Fe2Ni3 (R-3m), +1.5% biaxial strain in the (0001) plane, other dimensions held
functional: MACE-MPA-0 (machine-learned potential)
energy relative to the unstrained cell: 6.499 meV/atom
mean in-plane stress, positive in tension: 5.837 GPa

NiIrGe (P4/nmm)
functional: SevenNet-l3i5 (machine-learned potential)
elastic constant C44: 17.36 GPa
Poisson's ratio (Hill average): 0.433
longitudinal speed of sound in a polycrystal: 4.770 km/s
transverse speed of sound in a polycrystal: 1.638 km/s
elastic Debye temperature: 233.0 K

Mg2O4Si (I4/mmm), at 5 GPa
functional: PBE+D3(BJ)
calculated band gap: 3.9 eV
experimental value: Mg2O4Si (forsterite, Pnma) at ambient pressure: optical gap = 7.5 eV (single crystal, onset of absorption, possibly excitonic, band gap may be higher, optical transmission)

rock-salt NSc (Fm-3m), +3% biaxial strain in the (001) plane
functional: LDA
volume: 11 Å³/atom
experimental value: unstrained NSc (Fm-3m): volume = 10.94 Å³/atom (diffraction)

zinc-blende GeSi
functional: r2SCAN
remark: doubtful: it includes the strain energy of another functional's geometry
formation energy: 0.0 eV/atom

Ba2O6ScTa (P4/mmm), P4/mmm order with 67% unlike pairs
functional: RPBE
remark: doubtful: it includes the strain energy of another functional's geometry
formation energy: -3.0 eV/atom

K3TaBi2O9 (P4/mmm)
functional: PET-OMat-S (machine-learned potential)
volume: 15 Å³/atom

MgZn4O5 (Cm), -0.5% biaxial strain in the (100) plane
functional: r2SCAN
volume: 12 Å³/atom

Al2AsP (R3m)
functional: GFN1-xTB (tight binding)
volume: 21 Å³/atom

MgSc2O4 (I4/mmm), on the lattice of MgY2O4
functional: rSCAN
calculated band gap: 2.4 eV

Al4As4In3P3 (R3m), +1.6% biaxial strain in the (0001) plane, other dimensions held
functional: PET-OMAD-S+D3(BJ) (machine-learned potential)
energy relative to the unstrained cell: 6.141 meV/atom
mean in-plane stress, positive in tension: 2.550 GPa

zinc-blende HgSe (F-43m), +1.5% biaxial strain in the (001) plane, other dimensions held
functional: Stillinger-Weber (force field)
remark: without LO-TO splitting
highest zone-center phonon frequency: 211 cm-1
experimental value: unstrained HgSe (F-43m): highest zone-centre phonon = 132 cm⁻¹ (far-infrared reflectivity)